First-principles data

calcite-type FeBO3 by r²SCAN+U, harmonic (remark: without LO-TO splitting) => highest optical phonon frequency at Γ 1228 1/cm
zero-dimensional perovskite Cs4PbBr6 by revTPSS (remark: without LO-TO splitting) => highest optical phonon frequency at Γ 118 1/cm; vs lab value: Cs4PbBr6 (R-3c): highest zone-centre phonon 126 cm⁻¹ (film, Raman spectroscopy)
hcp Mg by PBE (remark: without LO-TO splitting) => highest optical phonon frequency at Γ 248 1/cm; vs lab value: highest zone-centre phonon 7.23 THz (hcp, 290 K, Γ3+ mode, from force-constant fit to measured phonon data)
perovskite YTiO3 (space group Pnma) by r²SCAN+D3 (remark: without LO-TO splitting) => highest optical phonon frequency at Γ 617 1/cm; vs lab value: highest zone-centre phonon 650 cm⁻¹ (single crystal, 80 K, polarized Raman scattering)